Simulation summary

Crystal	Space group	Case	Theory	Remark	Result	measured
AlB3P4	P-43m, cubic	-	r2SCAN	-	mass density 2.745 g/cm3; mean nearest-neighbour (NN) spacing 2.060 Å; unit cell dimension a 4.804 Å; mean interatomic distance between boron and its 4 nearest neighbouring atoms 2.036 Å; mean interatomic distance between aluminum and its 4 nearest neighbouring atoms 2.229 Å	-
rutile MoO2	P42/mnm	neutral O vacancy, 24-atom cell, O-rich	PBE	doubtful	energy of formation 4.10 eV	-
ordered CdHf0.5Zr0.5O3	R3, rhombohedral	-	LDA	doubtful: it includes the strain energy of another functional's geometry	enthalpy of formation -2.74 eV atom⁻¹	-
VMoN2(11-20) surface	P-6m2, hexagonal	5.6 Å slab	LDA	-	density of states within about 0.2 eV of the Fermi energy 0.712 states/eV per atom	-
RuNiAl2	Fm-3m, cubic	neutral Ru antisite on the Ni site, supercell size: 32 atoms, reference: pure elements	PBEsol	-	energy of formation -0.51 eV	-
L12 TiPt3(111) surface	-	6.8 Å slab	PBE	-	density of states within about 0.2 eV of the Fermi energy 0.658 states/eV per atom	-
CuAlSSe	Cm, monoclinic	neutral S antisite on the Se site, -2.25% biaxial epitaxial strain on (11-20) (ordered-phase indexing), 36-atom simulation cell	PBE	-	avg. 1NN radial relaxation around the defect (+ outward, − inward) -0.037 Å; maximum host-atom displacement 0.070 Å	-
LiMg3Ag4	Im-3m, cubic	-	PET-OMat-S (machine-learned potential)	-	enthalpy of formation -0.25 eV atom⁻¹	-
GeSi7	Pm	Ga substituting for Ge (site 2 of 2), 1 in 4	PBEsol	doubtful	average distance from the dopant site to its 4 nearest neighbors 2.391 Å	-
Rb4VS4	P-43m, cubic	neutral vanadium vacancy defect, 36-atom simulation cell	PBEsol	-	density of states within about 0.4 eV of the Fermi energy 0.218 states/eV per atom; net spin magnetisation per cell 0.022 μB; maximum local spin moment 0.005 μB	-
rock-salt hafnium(IV) carbide	-	C-site B, 1/16 substitution	PBE	-	density of states within about 0.4 eV of the Fermi energy 0.161 states/eV per atom	-
IrSbS	Pmn2_1, orthorhombic	-	LDA	-	unit cell dimension a 3.837 Å; cell parameter along the b axis 4.890 Å; lattice parameter c 6.008 Å; mass density 10.19 g/cm3; mean nearest-neighbour (NN) spacing 2.440 Å; shortest interatomic distance d_min 2.394 Å	IrSbS (pyrite type, P213): density = 10.45 g/cm³ (298 K, ordered, X-ray density)
Pa4S7O	P-43m, cubic	-	PBEsol	-	total magnetic moment per atom 0.32 Bohr magnetons per atom	-
LiSr3SbO6	R-3c, rhombohedral	-	PBE	-	unit cell dimension a 9.879 Å; lattice parameter c 11.32 Å	-
ordered In0.5Ga0.5S0.5Se0.5	R3m, rhombohedral	2D sheet, 1L nanosheet	r²SCAN+D3(BJ)	doubtful	electron affinity 4.32 eV	-
quartz-type germanium oxide	-	-	rigid-ion Morse (force field)	-	V/N 16.6 Å^3/atom	volume = 13.53 Å³/atom (diffraction)
CrFe2	P-3m1	-	r2SCAN	doubtful	total magnetic moment per atom 1.33 Bohr magnetons per atom	-
In3GaAl2N6	P3m1, trigonal	In-site Zn (site 3 of 3), 1/9 substitution	PET-OMat-S (machine-learned potential)	-	substitution energy 0.22 eV	-
ordered YSc0.5In0.5N2(100) surface	I-4m2, tetragonal	7.2 Å slab	PBE0+D3(BJ)	-	calculated smallest valence-to-conduction band gap at the same k-point 2.685 eV	-
ordered Mg0.5Cd0.5Te	I-42d, tetragonal	-	PET-OMat-S (machine-learned potential)	-	enthalpy of formation -0.67 eV atom⁻¹	-
ordered Cd0.4Hg0.6Se0.4Te0.6(010) surface	Cm, monoclinic	4.6 Å slab	PBE	-	electron affinity 3.87 eV	-
lithium niobate-type zinc metagermanate(11-20) surface	-	10.1 Å slab	PBEsol	-	mean nearest-neighbour (NN) spacing 1.850 Å; slab thickness between the outermost nuclei 9.736 Å; shortest interatomic distance d_min 1.725 Å	-
TiBrCl3	P1, triclinic	-	r²SCAN+D3(BJ)	-	enthalpy of formation -1.78 eV atom⁻¹	-
ordered CdS0.75Se0.25	P3m1, trigonal	neutral S vacancy defect (site 3 of 3), supercell size: 32 atoms, reference: pure elements	PBE+D2	doubtful: it includes the strain energy of another functional's geometry	energy of formation 2.43 eV	-
Mo4SeS3Te4	-	neutral Mo vacancy (next to 3 S and 3 Te) in a sheet, 36-atom cell, from the pure elements	r2SCAN	doubtful: it includes the strain energy of another functional's geometry	energy of formation 4.92 eV	-
Cs2Ni3Se4	Fmmm, orthorhombic	-	SevenNet-0 (machine-learned potential)	-	V/N 27.9 Å^3/atom	-
Zr2Rh4AlPb	R-3m	Sc substituting for Zr, 1 in 8	PET-OMat-S (machine-learned potential)	-	substitution energy -0.32 eV	-
RbPb2AsBr2(11-20) surface	P-6m2, hexagonal	6.4 Å slab	PBEsol	-	electron affinity 3.88 eV	-
TaVWSi6	I4mm, tetragonal	-	BLYP	-	density of states within about 0.2 eV of the Fermi energy 0.269 states/eV per atom	-
low quartz (silicon(IV) oxide)	-	O-site N, doped with 16.7% nitrogen	HSE06@PBE	-	calculated maximum bandgap in the neighbourhood of the Fermi energy 3.764 eV; calculated energy separation between the highest filled and lowest empty states 2.516 eV; net spin magnetisation per cell 1 μB; maximum local spin moment 0.285 μB	undoped SiO2 (quartz, P3121): band gap = 9.0 eV (approximate)
Pt2Si (diplatinum silicide)	I4/mmm, tetragonal	(100) face, 9.9 Å slab	WC	doubtful: it includes the strain energy of another functional's geometry	specific surface energy 1.92 J/m2	-
CuPt-ordered Ga0.5Al0.5As	R3m, rhombohedral	-	PBEsol	-	V/N 23.0 Å^3/atom	-